Computed values

TiPt8 in I4/mmm, ε_[110] = -2%, uniaxial; PET-MAD-S 1.6 (machine-learned potential); energy relative to the unstrained cell 3.876 meV/atom; uniaxial stress, positive in tension -4.004 GPa
VPd6In in P4/mmm, at 10 GPa; r2SCAN+D3(BJ); net magnetic moment 0.13 μB/atom
SrCa3Hf4Sb8 in R-3m; r²SCAN; density of states within about 0.4 eV of the Fermi level 0.191 states/eV per atom
Nb7Ni in Im-3m, using the V7Ni cell parameters; BEEF-vdW; bulk modulus 440 GPa
HfTi2V2N5 in R3m; SevenNet-l3i5 (machine-learned potential); lowest optical phonon at the zone centre (negative if imaginary) 77.21 cm⁻¹
La2PdNiPb2 in P-6m2; r²SCAN; calculated band gap 0.00 eV
Mg12Ag2AlGa in Cmmm, (001) plane strained biaxially by -0.5%; GGA-PBEsol; lattice constant a 6.389 Å; lattice constant b 15.84 Å; lattice constant c 6.446 Å; density 3.076 g/cm³; mean distance to the nearest neighbour 2.934 Å; shortest distance from Al to its first shell of neighbours 2.890 Å
Na3AsS4 in Pmn21, using the Ag3AsS4 cell parameters; TASK; calculated band gap 2.69 eV
Cs3Rb2CuBiSb in R3m, at 6 GPa; GLLB-SC; hole mass (harmonic mean over directions) 1.071 m_e
Ba2CoAuN in P4/mmm, (001) plane strained biaxially by +1%; MGGAC; density of states within about 0.2 eV of the Fermi level 0.460 states/eV per atom
Na2CdMnCl6 in R3; vdW-DF-cx; net magnetic moment 0.50 μB/atom
La2ScAlO6 in I4/m; r²SCAN; calculated band gap 4.00 eV
C7H7BrN2S in P-1, at 2 GPa; LDA; calculated band gap 3.05 eV
B2 MnPd in Pm-3m, -2% biaxial strain in the (111) plane; r²SCAN (remark: not the ground state); volume 14.7 Å³/atom; vs measured: unstrained MnPd (Pm-3m): volume 15.63 Å³/atom (diffraction)
Ni4CoAl5 in P4/mmm; SevenNet-0 (machine-learned potential); bulk modulus 172 GPa
Zn2SnSiP4 in I-4; PET-OMat-S (machine-learned potential) (remark: without LO-TO splitting); highest zone-center phonon frequency 443 cm-1
Ti2Co3Rh3 in R-3m; PET-OMat-S (machine-learned potential); formation energy -0.42 eV/atom
Cu4AlGa in Pmmm; HSE; calculated band gap 0.00 eV
SrAlGeH in P3m1, (10-10) plane strained biaxially by -1%; GGA-PBEsol; mean electron effective mass 0.22 m_e
FeCo3Ni3 in P63/m, (0001) plane strained biaxially by -3.6%; HSE; density of states within about 0.4 eV of the Fermi level 0.294 states/eV per atom; spin polarisation near the Fermi level -31.61 %; largest spin moment on one atom 3.174 μB
Co2Ni3Pt5Cu6 in P1, P1-type order, 47% pairs of dissimilar atoms; HSE; net magnetic moment 0.51 μB/atom
BaSrLuFeO6 in F-43m; TM (remark: doubtful); hole mass (harmonic mean over directions) 1.562 m_e
α-Fe2O3 in R-3c, +3.38% shear strain between [11-20] and [0001]; GGA-PBEsol; density of states within about 0.2 eV of the Fermi level 0.737 states/eV per atom; spin polarisation near the Fermi level -95.91 %; largest spin moment on one atom 0.938 μB; vs measured: unstrained Fe2O3 (hematite, R-3c): ordered moment 4.9 μB (for Fe, bulk)
CuInSn in P4mm, at 4 GPa; SCAN; volume 19.5 Å³/atom